Computed values

When SiCO4 in C2221 (at 15 GPa) is calculated with PBE0@PBE, the theoretical bandgap energy is 9.68 eV. When tetragonal ordered Zr0.75Hf0.25O2 in P4/mmm is calculated with r2SCAN, the conduction-band effective mass is 0.91 mₑ. We ran HSE06 on LaScO3 in P3m1 and found that its theoretical direct gap E_g,dir is 5.297 eV. In the lab, LaScO3 (Pnma) shows a band gap of 6.0 eV (onset of optical conductivity). When trigonal ordered AlSe0.5S0.5 in P3m1 ((0001)-plane biaxial strain: +4.5%) is calculated with r²SCAN+D3(BJ), the theoretical direct gap E_g,dir is 1.949 eV.